DFT results

MgSe [R3m] | r2SCAN+rVV10 | band gap pressure coefficient 91.9 meV/GPa | calculated band gap volume deformation potential -4.67 eV | calculated volume deformation potential of the minimum direct band gap -4.67 eV | modulus of hydrostatic compression 50.9 GPa; vs measured: MgSe (Fm-3m): bulk modulus = 62.8 GPa (powder, energy-dispersive X-ray diffraction under pressure)
Rb₃Ag₂NiBr₉ [P-3m1] | r2SCAN+U+rVV10 | magnetization M 0.00 μ_B/atom
CsBeAs [C2/m] | r2SCAN+rVV10 | ΔEf -0.59 eV/atom
Pd₂As [P-62m] | r²SCAN | abs. cross section per particle volume (small sphere in water, 400–700 nm) 18 μm²/μm³ | abs. cross section per particle volume (small sphere in water, 700–1350 nm) 5.7 μm²/μm³
BeGaVO₄ [Cmcm] | r2SCAN+U | magnetization M 0.00 μ_B/atom
DyRhGe₂ [Immm] | r²SCAN | shear modulus G 54.3 GPa | Young's modulus (Y) 142 GPa | Poisson coefficient 0.31 | mass density 9.12 g/cm^3 | modulus of hydrostatic compression 124 GPa | A^U 0.50
C₁₄H₂₄Cu₂O₁₈ [P-1] | r2SCAN+rVV10 | fully spin-polarised energy range at the top of the valence band 0.05 eV | spin splitting between the conduction band edges 0.92 eV
NaLiB₂N₂H₁₀ [P-1] | r²SCAN | energy separation ΔE to the next valence band 0.00 eV
Cr₅Rh₆Sn [Immm] | r²SCAN | DOS at EF 0.82 per eV per atom
RbAlS3 [Cc] | r2SCAN+rVV10 | shear modulus G 7.0 GPa | Young's modulus (Y) 18.9 GPa | Poisson coefficient 0.34 | mass density 2.59 g/cm^3 | modulus of hydrostatic compression 17.6 GPa | A^U 7.4
BiInF₆ [R-3] | r²SCAN | electron effective mass for density of states calculations 0.88 m_0 | 300 K effective density of conduction-band states NC 2.1e+19 per cm³ | energy of the next conduction band above the lowest one 1.78 eV | mh* 1.8 m_0 | effective hole mass for density of states calculations 4.8 m_0 | effective density of states in the valence band at 300 K 2.6e+20 per cm³
LaSnBi [Cmcm] | r2SCAN+rVV10 | elastic stiffness C44 39.4 GPa | elastic stiffness C55 54.1 GPa | elastic stiffness C66 34.6 GPa